[PBEsol+D3(BJ)] Cd2SeTe [P-4m2], uniaxial strain ε = +3% along [100]: mean atomic volume = 30.0 A^3/atom
[HSE] Ir2PtPd [P4/mmm]: mean atomic volume = 14.4 A^3/atom
[r²SCAN] B20-type MnGe, under biaxial strain of -2% in the (111) plane (remark: doubtful): mean atomic volume = 13.4 A^3/atom
[HSE] SrHfGe2O6 [F-43m]: mean atomic volume = 12.0 A^3/atom
[BLYP] AlB2-type TiB2, uniaxial strain ε = +2.4% along [11-20]: mean atomic volume = 9.0 A^3/atom [observed: unstrained TiB2 (P6/mmm): volume 8.55 Å³/atom (diffraction)]
[r2SCAN+rVV10] AuAg4 [Immm]: mean atomic volume = 17.0 A^3/atom
[HSE] BaCuO2 [Cmmm], uniaxial strain ε = -0.8% along [010]: mean atomic volume = 15.2 A^3/atom
[HSEsol] KCo2S2 [I4/mmm]: mean atomic volume = 18.6 A^3/atom
[r²SCAN] LaYMnRh2 [Imm2]: mean atomic volume = 21.3 A^3/atom
[r²SCAN] Pb4Zn2S3Te3 [P3m1], P = 3 GPa: mean atomic volume = 31.8 A^3/atom
[GGA-PBEsol] TiP-type HfAs: mean atomic volume = 19.4 A^3/atom
[GGA-PBEsol] PtNi2CuCo4 [P4mm]: mean atomic volume = 11.3 A^3/atom
[SevenNet-0 (machine-learned potential)] HfZrTi2C2N2 [C2/m]: mean atomic volume = 11.3 A^3/atom
[r2SCAN+D3(BJ)] C8H10N2O6 [P1], P = 4.5 GPa: mean atomic volume = 7.5 A^3/atom [observed: C8H10N2O6 (P1) at ambient pressure: volume 9.63 Å³/atom (293 K, diffraction)]
[GGA-PBEsol] Lu4CGa2 [I4/mmm]: mean atomic volume = 21.3 A^3/atom
[HSE] BaBi2Sc2Se7 [R32]: mean atomic volume = 41.8 A^3/atom
[r²SCAN] Fe3Pt2Ni [C2/m], at 3 GPa: mean atomic volume = 13.0 A^3/atom
[rVV10] U2NBiTe2 [P-4m2]: mean atomic volume = 26.3 A^3/atom
[r²SCAN] TiGeSi2O8 [P3]: mean atomic volume = 17.7 A^3/atom
[rev-vdW-DF2] TaPtSe4 [P2/m], at 1 GPa: mean atomic volume = 22.0 A^3/atom
[EAM (force field)] NiAu3 [I4/mmm]: mean atomic volume = 15.6 A^3/atom
[PET-OMat-S (machine-learned potential)] Ta3Nb3Pt2 [Pmm2]: mean atomic volume = 17.5 A^3/atom
[MACE-MPA-0 (machine-learned potential)] HfSi2O6 [C222]: mean atomic volume = 17.1 A^3/atom
[r²SCAN] Mo5Cr [C2/m], uniaxial strain ε = +1% along [010]: mean atomic volume = 15.1 A^3/atom